Compound, Symmetry, System, Theory, Remark, Result, lab value
Ca2HfZrO6, "P4/mmm, tetragonal", -, PBEsol, -, mean electron mass 0.50 m_e, -
SnS2, "I-42d, tetragonal", -, GW (G₀W₀@PBE), -, computed band gap 2.9 eV, SnS2 (P-3m1): band gap = 2.34 eV (indirect absorption edge at 5-300 K)
cubic perovskite CsHgF3, "Pm-3m, cubic", "biaxial ε_∥ = +1.2%, (001) plane", HSE06@PBE, -, computed band gap 2.5 eV, -
ordered Cs0.5Rb1.5Se3, "Cm, monoclinic", "biaxial ε_∥ = -4.5%, (001) plane", LDA, -, mean electron mass 0.50 m_e, -
BiPS3, -, two-dimensional crystal, TPSS, doubtful: it includes the strain energy of another functional's geometry, energy of formation -0.1 eV/atom, -
Pb3ZrHfSnO9, "Pm, monoclinic", "+1% [100] uniaxial strain, lateral dimensions fixed", PBEsol, doubtful, mean electron mass 0.38 m_e, -
Al2PSb, R3m, at 2 GPa, LAK, -, lowest optical phonon at the zone centre (negative if imaginary) 88.44 cm⁻¹, -
YLuO3, R32, "+2% biaxial strain in the (11-20) plane, other dimensions held", SevenNet-0 (machine-learned potential), -, "energy relative to the unstrained cell 10.87 meV/atom; mean in-plane stress, positive in tension 5.916 GPa", -
YInN2, "P4/mmm, tetragonal", -, LAK, -, volume 14 Å³/atom, -
Ge3HfO8, "Immm, orthorhombic", -, PBEsol, -, density 7.094 g/cm³; mean distance to the nearest neighbour 1.911 Å; lattice constant a 5.964 Å; lattice constant b 6.345 Å; lattice constant c 6.487 Å; mean distance from the Hf site to its 6 nearest neighbours 2.037 Å, -
TaNi3, Pmmn, "-3.6% uniaxial strain along [001], other dimensions held", PBE, -, computed band gap 0.0 eV, -
Na2AgMnO3, "P42/mnm, tetragonal", -, PBE+U, -, volume 14 Å³/atom, -